formula, symmetry, case, method, remark, result, experiment
Ir2PdSi2, P4/mbm, -, PET-OMat-S (machine-learned potential), -, K0 238 GPa, -
Fe7Pd9, I4/mmm, -, HSE06, not the ground state, magnetic moment 0.3 μB per atom, -
HfFeGa2, Cmcm, -, SevenNet-0 (machine-learned potential), -, formation energy -0.4 eV atom⁻¹, -
YTaN2O, C2/m, -, DD-r²SCANH, -, calculated E_gap 1.6 eV, "YTaN2O (alloy, Pnma): band gap = 2.1 eV (diffuse reflectance)"
NbTa2Fe3, P4/mmm, -, mBEEF, -, mean atomic volume 14 Å³ per atom, -
ScTiMn4, P4/mmm, -, PET-OMat-S (machine-learned potential), -, K0 108 GPa, -
CuLi8, I4/mmm, -, BEEF-vdW, -, mean atomic volume 17 Å³ per atom, -
MgLaNO, Pca2_1, -, r2SCAN, -, calculated E_gap 1.8 eV, -
Ca2N2Br, C2/c, at the lattice parameters of Ca2N2I, HSE06, -, calculated E_gap 0.0 eV, -
Gd2Sn2O7 (gadolinium stannate), C2/m, -, PBEsol, -, formation energy -2.5 eV atom⁻¹, -
Na4Y2ScInS8, C2/m, -, B1WC, -, calculated direct band gap 2.168 eV, -
B-tantala, -, -1.5% [100] uniaxial strain, PBEsol, -, strain-induced change in total energy 2.301 meV per atom; uniaxial stress σ (positive in tension) -3.872 GPa, -
Rh5PtNi4, P3m1, -1.2% uniaxial strain along [0001], PBEsol, -, D(E) averaged from about 0.2 eV below to about 0.2 eV above EF 1.840 states/eV per atom; spin polarization near EF -16.80 %; maximum site-projected spin moment 0.788 μ_B; strain-induced change in total energy 1.676 meV per atom; uniaxial stress σ (positive in tension) -3.683 GPa, -
Mn3NP, Cmcm, -, MACE-MPA-0 (machine-learned potential), -, mean atomic volume 10 Å³ per atom, -
Ge3Si2C, Cm, biaxially strained by +1% in the (001) plane, PBEsol, -, D(E) averaged from about 0.2 eV below to about 0.2 eV above EF 0.091 states/eV per atom; strain-induced change in total energy 2.027 meV per atom; direction-averaged in-plane stress σip (positive for tension) 1.965 GPa, -
Sc3InAl2N6, Amm2, -, PBEsol, -, calculated E_gap 0.6 eV, -
BiTl2FeO6, R3, -, evGW@r²SCAN, not the ground state, calculated E_gap 1.7 eV, -
Mn2Co4AlSn, R-3m, -, PET-OMat-S (machine-learned potential), without LO-TO splitting, maximum zone-center phonon frequency (no LO-TO splitting) 338 cm-1, -
FePd4Au, Pmmm, spins up-up-down-down, PBEsol, -, calculated E_gap 0.0 eV, -
TaTiMoPd, P4mm, +1.5% shear strain between [100] and [001], EAM (force field), -, strain-induced change in total energy 1.093 meV per atom; shear stress 1.374 GPa, -
Mg4Rh2PtAu, R-3m, biaxially strained by -1% in the (0001) plane, PBEsol, -, D(E) averaged from about 0.2 eV below to about 0.2 eV above EF 0.171 states/eV per atom; strain-induced change in total energy 2.750 meV per atom; direction-averaged in-plane stress σip (positive for tension) -2.866 GPa, -
MgHgS2, Cm, +1% biaxial strain in the (001) plane, PBEsol, -, strain-induced change in total energy 0.882 meV per atom; direction-averaged in-plane stress σip (positive for tension) 0.611 GPa, -
Pt2NiAl4, R-3m, -, HSE06, -, mean atomic volume 15 Å³ per atom, -
U2PdC2, I4/mmm, -, HISS, -, D(E) averaged from about 0.2 eV below to about 0.2 eV above EF 0.136 states/eV per atom; spin polarization near EF 65.21 %; maximum site-projected spin moment 1.674 μ_B, -
LaCoZn3, Pm-3m, -, PBEsol, -, mean atomic volume 19 Å³ per atom, -
GaAlSe2, P-6m2, -, SCAN+rVV10, -, hole effective mass (harmonic mean over directions) 0.402 m₀, -
Cd5ZnSe3Te3, P3m1, -, PET-MAD-S 1.6 (machine-learned potential), -, lowest zone-center optical phonon frequency (negative if imaginary) 18.29 cm-1, -
Ni3Ag3Ga2, Pmmm, -, LDA, doubtful: it includes the strain energy of another functional's geometry, formation energy -0.1 eV atom⁻¹, -
Pd4AgCuAl2, R-3m, -, PBEsol, -, D(E) averaged from about 0.2 eV below to about 0.2 eV above EF 0.404 states/eV per atom, -
AgVF6, R-3, -, TM, -, formation energy -2.3 eV atom⁻¹, -
CeCoAl4, Cmcm, -, PET-OMat-S (machine-learned potential), -, mean atomic volume 18 Å³ per atom, -
MgYAg2, P6_3/mmc, at the lattice parameters of MgYCu2, PBEsol, -, D(E) averaged from about 0.2 eV below to about 0.2 eV above EF 0.660 states/eV per atom, -